Simulation summary

[hybrid DFT (HSE06)] ordered MgTe0.75S0.25 in Amm2, No. 38: computed band gap = 2.54 eV
[DFT (r2SCAN)] YBO3 in Pnma: volume = 13.3 Å³ per atom [experiment: YBO3 (Cmcm): volume 10.89 Å³/atom (diffraction)]
[DFT (r2SCAN)] Sr4Y2(Se2)(P2Se6)Se4 in P1, No. 1: volume = 30.6 Å³ per atom
[r²SCAN+rVV10] Ti3AlP4 in Pm, No. 6: energy of formation = -1.10 eV per atom
[DFT (r2SCAN)] Co4IrGa8 in P4/mmm, No. 123, (1 1 1)-oriented surface: surface energy = 1.45 J/m²
[r²SCAN+rVV10] LaAlSiS5 in Cc, No. 9: volume = 21.3 Å³ per atom
[DFT (r2SCAN)] Nb3C2 in Fddd, No. 70, (1 0 3)-oriented surface: work function = 3.81 eV
[DFT (r2SCAN)] Co7Pd2S8 in R3m, No. 160: net moment = 0.01 μB per atom